We ran SG4 on Y₂ScRh₃Ni₃In₃ [#44] and found that its average volume per atom is 16.7 Å³/atom.
Measurements on unstrained HfSi (Pnma) find a volume of 16.97 Å³/atom (diffraction). When FeB-type hafnium monosilicide [#62] ((100) in-plane biaxial strain of +1.5%) is calculated with HSE12s, the average volume per atom is 17.3 Å³/atom.
We ran r2SCAN+rVV10 on CsLiMgTe₂ [#12] and found that its average volume per atom is 34.3 Å³/atom.
We ran MACE-MPA-0+D3(BJ) (machine-learned potential) on ScYAl2N4 [P2/m] and found that its average volume per atom is 10.5 Å³/atom.
Experiment gives YOF (R-3m) a volume of 13.10 Å³/atom (diffraction). When tetragonal yttrium oxide fluoride is calculated with SevenNet-l3i5+D3(BJ) (machine-learned potential), the average volume per atom is 13.6 Å³/atom.
When La2Ag2O5 [C2/m] is calculated with HSE12s, the average volume per atom is 15.1 Å³/atom.
When PbCd₂STe₂ [#156] is calculated with DFT-PBEsol, the average volume per atom is 32.5 Å³/atom.
When Sn₃SSe₃Te₂ [#156] is calculated with HSE06+D3(BJ), the average volume per atom is 25.8 Å³/atom.